Simulation summary

ordered Hf₀.₂₅Ti₀.₇₅O₂ in C2/m, No. 12, +3.6% biaxial strain parallel to (001), zero out-of-plane strain by PBE -> E(ε) − E(0) 41.53 meV atom⁻¹, half-trace of the in-plane stress tensor (compression negative) 15.83 GPa
Bi₂RuAlO₆ in C2/m, No. 12 by MACE-MPA-0 (machine-learned potential) -> atomic volume 12 Å^3/atom
ordered Mg₀.₅Zn₀.₅Se in P3m1, No. 156, biaxial ε∥ = +0.8%, (0001) plane by PBE -> lattice strain perpendicular to the (0001) planes -0.579 %
FeNi₂O₄ in Fd3̄m, No. 227 by PBE (remark: doubtful: a missing or small moment may come from starting with too little spin, or none) -> ΔHf -0.9 eV per atom
γ-CuBr in F4̄3m, No. 216, biaxial ε∥ = +2%, (001) plane by GFN1-xTB (tight binding) -> atomic volume 25 Å^3/atom; vs experiment: unstrained CuBr (F-43m): volume 23.03 Å³/atom (diffraction)
BaSb₂ in P6/mmm, No. 191 by PET-MAD-S 1.6 (machine-learned potential) -> bulk elastic modulus 35 GPa
vacancy-ordered double perovskite Cs2PtCl6 in Fm-3m, -0.5% uniaxial strain along [111] by PBEsol -> ε(0) 6
hexagonal BaTiO₃ in P6₃/mmc, No. 194, +2% [11̄00] uniaxial strain by PBE (remark: without LO-TO splitting) -> top zone-centre optical mode 730 1/cm; vs experiment: unstrained BaTiO3 (P4mm): highest zone-centre phonon 515 cm⁻¹ (single crystal, Raman)
PbSnSTe in P4/mmm, at 1 GPa by PBE -> atomic volume 30 Å^3/atom
MgTaNbO₆ in P4₂nm, No. 102 by LDA (remark: doubtful: it includes the strain energy of another functional's geometry) -> ΔHf -3.1 eV per atom
In₆TeO₁₂ in R3̄, No. 148 by PET-OMAD-S (machine-learned potential) -> atomic volume 13 Å^3/atom
SrLaGaO₄ in I4mm, No. 107 by WC -> hole conductivity effective mass (directional harmonic mean) 2.181 m₀